Computed values

C₆H₁₆B₂Cl₄N₂ (P-1) was studied in sX-LDA, where its calculated smallest valence-to-conduction band gap at the same k-point equals 6.955 eV.
FeIr₃ (Pm-3m) (at the lattice parameters of UIr₃) was studied in DFT-HSE06, where its incompressibility equals 144 GPa.
Hf₂Zr₂RuRh₃ (Pm) (Amm2-ordered, unlike-pair fraction 20%) was studied in MACE-MPA-0 (machine-learned potential), where its V/N equals 18 Å3/atom.
Within DFT-PBEsol, CaPdMn (Imma) (remark: not the ground state) is found to have a lowest optical phonon frequency at Γ (imaginary shown as negative) of 105.5 cm-1.
Hf₅C₄N (R-3m) was studied in DFT-PBEsol, where its incompressibility equals 254 GPa.
Within PET-OMat-S (machine-learned potential), Co₂AuSn₄ (R-3m) is found to have an E_f of -0.1 eV per atom.
Within rVV10, C₄H₈N₂O₃ (P2₁) is found to have a V/N of 8 Å3/atom. When C4H8N2O3 (P21) is measured, the volume is 8.03 Å³/atom (90 K, diffraction).
Cd₂SeTe (P-4m2) (under uniaxial strain of +3% in the [100] direction, other dimensions fixed) was studied in DFT-PBEsol, where its E(ε) − E(0) equals 5.405 meV/atom and its uniaxial stress (tension positive) equals 2.033 GPa.
Al₃PAs₂ (P-3m1) was studied in WC, where its N(E) within ~0.2 eV of EF equals 0.366 states/eV per atom.
MgCu₅S₅Se (P3m1) (under biaxial strain of +0.75% in the (0001) plane) was studied in MACE-MPA-0 (machine-learned potential), where its V/N equals 19 Å3/atom.
Within DFT-HSE06, CsCrAs2S7 (C2) (remark: not the ground state) is found to have a maximum local spin moment of 2.942 μ_B.
Within PET-OMat-S (machine-learned potential), Zr₄RuAu (P4/mmm) is found to have an E_f of -0.4 eV per atom.
Y₃SiC (Pm-3m) was studied in DFT-HSE06, where its N(E) within ~0.2 eV of EF equals 0.350 states/eV per atom.
KrF3 (P21/c) was studied in rVV10 (remark: without LO-TO splitting), where its ω_max(Γ) equals 549 cm-1.
Within optB88-vdW, A15 V₃Ir (applied [110]–[001] shear of +4.5%) is found to have a calculated Eg of 0.0 eV. Measurements on unstrained V3Ir (A15, Pm-3n) find a band gap of 0 eV (a metal, no gap).
Within MACE-MPA-0 (machine-learned potential), CaCuTe₂ (P4/mmm) (remark: without LO-TO splitting) is found to have an ω_max(Γ) of 207 cm-1.
Within DFT-PBEsol, Tl₄CdHgSi₂Se₈ (P-42m) is found to have an elastic stiffness c13 of 18.85 GPa, an elastic stiffness c33 of 75.08 GPa, an elastic stiffness c44 of 9.12 GPa, a 50th-percentile optical transition energy of 3.905 eV, a polycrystalline Poisson's ratio ν (Hill average) of 0.332 and a longitudinal acoustic velocity (polycrystalline average) of 2.538 km s⁻¹.
Ag₇Ga (Fmmm) was studied in MACE-MPA-0 (machine-learned potential), where its E_f equals 0.0 eV per atom.
AsSeBr (P6₃mc) was studied in HSE06+D3, where its elastic stiffness c33 equals 20.68 GPa, its elastic stiffness c44 equals 5.19 GPa and its polycrystalline Poisson's ratio ν (Hill average) equals 0.258.
Within DFT-PBEsol, Ga2SiGeO6 (P31m) (at 9 GPa) is found to have a hole effective mass (harmonic mean over directions) of 0.926 m_0.
AgNi₈In₃ (R3m) was studied in PET-OMat-S (machine-learned potential), where its V/N equals 14 Å3/atom.
Hf2NbTe6 (C2/m) was studied in TM, where its calculated Eg equals 0.0 eV.
CrTe (chromium monotelluride) (I-4m2) was studied in r²SCAN-L (remark: not the ground state), where its N(E) within ~0.4 eV of EF equals 0.420 states/eV per atom and its maximum local spin moment equals 3.708 μ_B. Measurements on CrTe (NiAs type, P63/mmc) find an ordered moment of 2.45 μB (for Cr).
Within DFT-PBEsol, HfTi₃N₂ (Imma) is found to have a density of 7.557 g/cm3, a ⟨dNN⟩ of 2.085 Å, a lattice constant a of 6.125 Å, a unit-cell edge length b of 6.946 Å, a unit-cell parameter c of 7.233 Å and a mean distance between the hafnium site and the 3 closest atoms of 2.164 Å.
Within DFT-HSE06, ZrPb (I41/amd) is found to have a N(E) within ~0.2 eV of EF of 0.523 states/eV per atom and an avg. Fermi velocity vF of 4.582 10⁵ m/s.
Within DFT-PBEsol, CaLaSeS (P4mm) is found to have an elastic stiffness c33 of 167.6 GPa, an elastic stiffness c44 of 25.23 GPa, a polycrystalline Poisson's ratio ν (Hill average) of 0.265, a longitudinal acoustic velocity (polycrystalline average) of 5.032 km s⁻¹, a polycrystalline shear wave velocity of 2.847 km s⁻¹ and a Debye characteristic temperature from elastic data of 322.4 K.
Within DFT-PBEsol, Ta2Nb9 (C2/m) (+1.5% uniaxial strain along [001]) is found to have a N(E) within ~0.4 eV of EF of 1.390 states/eV per atom, an E(ε) − E(0) of 1.020 meV/atom and a uniaxial stress (tension positive) of 1.522 GPa.
Cr₂MoVN₄ (P-6m2) (P-6m2-ordered, unlike-pair fraction 9%) was studied in DFT-r2SCAN, where its calculated Eg equals 0.0 eV.
Within MACE-MPA-0 (machine-learned potential), CsO₂I (C2/c) (remark: without LO-TO splitting) is found to have an ω_max(Γ) of 633 cm-1.
Within HSE06+D3(BJ), C₂H₇N₃S₂ (P-1) (at 3 GPa) (remark: doubtful: the cell may not be fully relaxed) is found to have a CBM effective mass of 1.50 m_0.
Within DFT-r2SCAN, Cs₂KMoBrCl₅ (I4mm) is found to have a maximum local spin moment of 2.499 μ_B.
Within DFT-PBEsol, wurtzite manganese telluride (under biaxial strain of +1% in the (10-10) plane) (remark: not the ground state) is found to have a V/N of 31 Å3/atom. In experiments on unstrained MnTe (P63/mmc), the volume is 26.62 Å³/atom (diffraction).